Crystal, Space group, Case, Method, Remark, Result, experimental value
tetragonal GaCuI4, I-4, +0.75% biaxial strain in the (001) plane, PBE, doubtful, m_e* 0.77 mₑ, -
trigonal Cu3NiPt2, P-3m1, -, revTPSS, -, net magnetization 0.2 Bohr magnetons per atom, -
HfZrSnO6, P3m1, at 2.5 GPa, PBE, -, a 3.564 Å; lattice parameter c 9.025 Å; D_calc 8.100 g/cm³; mean nearest-neighbour (NN) spacing 2.194 Å; shortest Zr–neighbor distance in the first coordination shell 2.196 Å; longest Zr–X distance (X = first-shell neighbor) 2.278 Å, -
CoNiSi4, R-3m, +2% biaxial strain in the (10-10) plane, LDA, -, DOS within ~0.4 eV of E_F 0.223 states/eV per atom, -
Ge2P2Te, -, sheet, LDA, without LO-TO splitting, top zone-centre optical mode 375 cm^-1, -
monoclinic Sn2NiCuAg4, Pm, -, PET-OMat-S (machine-learned potential), without LO-TO splitting, top zone-centre optical mode 175 cm^-1, -
monoclinic ZnV2O6 (zinc metavanadate), C2/m, +0.8% biaxial strain in the (100) plane, PBE, doubtful: this method may have relaxed the cell to another structure than the given one, volume per atom 14 Å3/atom, unstrained ZnV2O6 (C2): volume 11.07 Å³/atom (diffraction)
trigonal ordered Mg0.25Zn0.75O, P3m1, "-3% uniaxial strain along [0001], other dimensions held", PET-MAD-S 1.6 (machine-learned potential), -, E(ε) − E(0) 6.404 meV per atom; uniaxial stress σ (positive in tension) -5.741 GPa, -
rhombohedral ordered InP0.2As0.2Sb0.6, R3m, -, PBEsol, -, a 4.459 Å; lattice parameter c 54.73 Å; D_calc 5.525 g/cm³; mean nearest-neighbour (NN) spacing 2.683 Å, -
monoclinic ordered PdNiSn0.5Si1.5, Pm, -, PBE, -, DOS within ~0.2 eV of E_F 0.300 states/eV per atom, -
rock-salt lithium iodide, -, -, GW (G0W0 from PBE), -, calculated bandgap 6.1 eV, "band gap 6.1 eV (rock salt, mostly low-temperature values)"
rhombohedral ordered Ge0.5Si0.5C, R3m, +1% biaxial strain in the (11-20) plane, PBEsol, -, calculated bandgap 1.2 eV, -
orthorhombic Co3Fe3Mn2, Pmm2, +2.4% uniaxial strain along [100], PBEsol, doubtful, longest Fe–X distance (X = first-shell neighbor) 2.491 Å; avg. transverse strain ε_T -0.484 %, -
tetragonal Al2Ru, I4/mmm, +1% uniaxial strain along [100], PBEsol, -, softest optical mode frequency at q = 0 (negative if unstable) 251.0 cm^-1, -
orthorhombic ordered AgIn0.5Ga0.5Te2, Aem2, -, LDA, -, D_calc 6.173 g/cm³; mean nearest-neighbour (NN) spacing 2.657 Å; a 8.835 Å; lattice parameter b 8.866 Å; lattice parameter c 12.51 Å, -
tetragonal TiO2 (titanium(IV) oxide), P42/nmc, at 8 GPa, LAK, -, calculated bandgap 3.0 eV, TiO2 (phase not stated) at ambient pressure: band gap 3.0 eV (298 K)
51R-carborundum, -, +1.6% biaxial strain in the (0001) plane, PBE, -, directionally averaged hole effective mass (harmonic mean) 0.507 mₑ; E(ε) − E(0) 9.273 meV per atom; mean biaxial stress (tension positive) 8.654 GPa, "unstrained SiC (α, hexagonal, P63mc): hole mass 1 m_e"
tetragonal Sn2HfBa3O9, P4/mmm, -1% biaxial strain in the (001) plane, HSE06@PBE, -, calculated bandgap 3.3 eV, -
tetragonal TaTiVC3, I4mm, -, PBEsol, -, volume per atom 10 Å3/atom, -
ReMoNb2SeS7, -, two-dimensional (2D) nanosheet, PBEsol, -, a 3.231 Å; lattice parameter b 11.14 Å; mean nearest-neighbour (NN) spacing 2.411 Å; thickness t measured between outermost atomic centres 3.328 Å; shortest Re–neighbor distance in the first coordination shell 2.353 Å; longest Re–X distance (X = first-shell neighbor) 2.482 Å, -
AlB3N4, Imm2, -, PBE+D3(BJ), -, longest Al–X distance (X = first-shell neighbor) 1.699 Å, -
In8Te2Se3S3, Pm, +0.5% biaxial strain in the (001) plane, PBE+D3(BJ), -, directionally averaged hole effective mass (harmonic mean) 0.146 mₑ; E(ε) − E(0) 0.188 meV per atom; mean biaxial stress (tension positive) 0.369 GPa, -
orthorhombic PtIrGe2, Pmn21, at 12 GPa, r2SCAN, -, DOS within ~0.2 eV of E_F 0.129 states/eV per atom, -
orthorhombic NbRuO4, Cmmm, -, MACE-MPA-0 (machine-learned potential), -, softest optical mode frequency at q = 0 (negative if unstable) -98.78 cm^-1, -
WPCl, -, two-dimensional (2D) nanosheet, HSE06@PBE, doubtful, electron affinity (EA) 5.1 eV, -
trigonal GeHg2SnO5, P3m1, at 4.5 GPa, r2SCAN+D3(BJ), -, a 3.031 Å; lattice parameter c 15.18 Å; D_calc 9.247 g/cm³; mean nearest-neighbour (NN) spacing 2.135 Å; shortest O–neighbor distance in the first coordination shell 1.962 Å; longest O–X distance (X = first-shell neighbor) 2.397 Å, -
monoclinic Sn2Ni3Mn3, Pm, -1.2% uniaxial strain along [100], PBE, -, longest Mn–X distance (X = first-shell neighbor) 2.965 Å; avg. transverse strain ε_T 0.351 %, -
monoclinic Si (elemental silicon), C2/m, +0.8% biaxial strain in the (001) plane, r2SCAN, -, volume per atom 21 Å3/atom, unstrained Si (Fd-3m): volume 20.02 Å³/atom (diffraction)
cubic perovskite rubidium tribromoplumbate, -, -, GW (G0W0 from PBE), -, calculated smallest direct gap 2.776 eV, -
rock-salt barium monosulfide, Fm-3m, +1% uniaxial strain along [001], PBEsol, -, E(ε) − E(0) 0.878 meV per atom; uniaxial stress σ (positive in tension) 0.932 GPa, -
W2C, P-31m, -0.75% biaxial strain in the (0001) plane, PET-OMAD-S (machine-learned potential), -, volume per atom 12 Å3/atom, -
orthorhombic WNb3O8, Cmmm, +2% biaxial strain in the (010) plane, PBEsol, -, DOS within ~0.4 eV of E_F 0.475 states/eV per atom; E(ε) − E(0) 16.54 meV per atom; mean biaxial stress (tension positive) 11.59 GPa, -